crystal  space group  case  method  remark  result  measured
MnIrCoAl  P4/nmm  +1.6% uniaxial strain along [001]  rVV10  -  near-Fermi-level density of states (DOS, window half-width ≈ 0.2 eV) 0.685 states/eV per atom; spin polarisation in the vicinity of the Fermi level 82.59 %; maximum local spin moment 3.048 Bohr magnetons; magnetocrystalline anisotropy energy (positive for an easy axis) 0.258 meV/atom; MCA energy density (+ easy axis, − easy plane) 3.143 MJ/m³; M_orb for the most magnetic atomic species 0.064 Bohr magnetons  -
Zr₃O  R3̄c  -  hybrid DFT (HSE06)  -  volume per atom 18 Å3/atom  volume 17.83 Å³/atom (diffraction)
Pd₅Ni₅Ta₂  Pmmm  ε = -3% along [010], all other strain components zero  BEEF-vdW  -  theoretical bandgap 0.0 eV  -
FeMn₂Cr  Fm3̄m  -  DFT (PBEsol)  doubtful  magnetic moment per atom 1.0 μB per atom  -
AlYSi₂  P3̄m1  -  HISS  -  theoretical bandgap 0.0 eV  -
BaPd2Cd  Pmmn  -  DFT (PBEsol)  -  heat of formation -0.5 eV per atom  -
Heusler AlCo₂Nb  Fm3̄m  under 4 GPa  PBEsol+DMFT  -  largest lasting magnetic moment of any d shell in the paramagnetic regime 0.524 Bohr magnetons; max. d-shell μ_inst 1.705 Bohr magnetons; QP mass enhancement 1.949  -
Ni6InGaN  P42/mmc  -  DFT (PBEsol)  -  volume per atom 11 Å3/atom  -
CO₂ (carbon dioxide)  Pbcn  -  GAM  doubtful: it includes the strain energy of another functional's geometry  energy relative to the P42/mnm phase 3.69 meV/atom  -
BaPdZn3  Pm-3m  at 2 GPa  DFT-LDA  -  near-Fermi-level density of states (DOS, window half-width ≈ 0.2 eV) 0.550 states/eV per atom  -
Al₄Co₂NbTa  P4̄m2  -  DFT (PBEsol)  -  minimum optical phonon frequency ω_min at the Γ point (imaginary modes negative) 105.3 1/cm  -
Ga₅FeLu  P4/mmm  -  PBEsol+SOC  -  near-Fermi-level density of states (DOS, window half-width ≈ 0.2 eV) 0.425 states/eV per atom  -
BaCdTiSe4  P21/m  -1% biaxial strain in the (100) plane  DFT (r2SCAN)  -  hole effective mass mh* harmonically averaged over directions 1.109 m_0; strain-induced change in total energy 0.780 meV/atom; average in-plane stress (tensile positive) -0.389 GPa  -
NbSr₂AlO₆  P4/mmm  ordered, space group P4/mmm, 67% unlike pairs  DFT (PBEsol)  -  heat of formation -3.1 eV per atom  -
Hg₂ZnMgSeTe₃  Pmm2  -  hybrid DFT (HSE06)  -  unit cell dimension a 4.473 angstrom; unit-cell edge length b 8.950 angstrom; length of lattice vector c 6.305 angstrom; density ρ 6.268 g/cm³; mean distance to the closest neighbouring atom 2.656 angstrom  -
VNbTaO₆  Cm  moments aligned ↑↑↓  DFT (r2SCAN)  -  magnetic moment per atom 0.1 μB per atom  -
ZnBa₂S₃  Pnma  +0.8% biaxial strain parallel to (001)  optB88-vdW  -  conduction-band effective mass 0.57 m_0  -
PdFeTa₃  Cmme  -  hybrid DFT (HSE06)  doubtful: it includes the strain energy of another functional's geometry  heat of formation -0.2 eV per atom  -
Fe₂HfB₂  I4/mmm  -0.75% biaxial strain parallel to (001)  MACE-MPA-0 (machine-learned potential)  -  strain-induced change in total energy 1.633 meV/atom; average in-plane stress (tensile positive) -3.436 GPa  -
CdSrGeSe₄  Ama2  -  DFT (PBEsol)  -  conduction-band effective mass 0.43 m_0  -
MgRbK₃P₂  R3m  -  hybrid DFT (HSE06)  -  theoretical bandgap 1.2 eV  -
AlBrI₂  P1̄  under 4 GPa  vdW-DF-cx  -  theoretical bandgap 2.5 eV  -
Bi₂CaSiO₆  R3  -  hybrid DFT (HSE06)  -  theoretical minimum direct band gap 4.015 eV  -
YGeNO₂  I2₁2₁2₁  lattice fixed to that of YTiNO₂  DSH  -  theoretical minimum direct band gap 2.570 eV  -
Ni₆CoFe  Cmcm  +0.5% biaxial strain parallel to (010)  hybrid DFT (HSE06)  -  magnetic moment per atom 1.2 μB per atom  -
Cr₂ScGe₂  I4/mmm  -0.5% biaxial strain parallel to (001)  HSEsol  -  volume per atom 17 Å3/atom  -
C₁₁H₂₀N₂O₃  P1  -  SevenNet-0+D3(BJ) (machine-learned potential)  -  heat of formation -0.4 eV per atom  -
BaP₂HfO₆  R3̄  -  DFT (r2SCAN)  -  density ρ 5.268 g/cm³; mean distance to the closest neighbouring atom 1.767 angstrom; unit cell dimension a 5.046 angstrom; ⟨dNN⟩ (P site, 3-fold coordination) 1.585 angstrom  -
PdO₂F₅  P1  -  r2SCAN+D3(BJ)  -  longest center-to-vertex distance in the F coordination polyhedron 2.118 angstrom  -
BaKAs  P6̄2m  -  DFT (PBEsol)  -  hole effective mass mh* harmonically averaged over directions 0.233 m_0; isotropic shear modulus μ (Hill approximation) 14.29 GPa; Young's modulus (Voigt–Reuss–Hill average) 36.49 GPa; elastic tensor component C11 44.53 GPa; elastic tensor component C12 20.89 GPa  -
CaSrCsO₆Br  R3  -  DFT (r2SCAN)  -  conduction-band effective mass 0.91 m_0  -
Ga₂AuPd  P4/mmm  -  SevenNet-l3i5 (machine-learned potential)  doubtful: it relaxed to a cell whose proportions differ from the given one's by over 8%  minimum optical phonon frequency ω_min at the Γ point (imaginary modes negative) 23.77 1/cm  -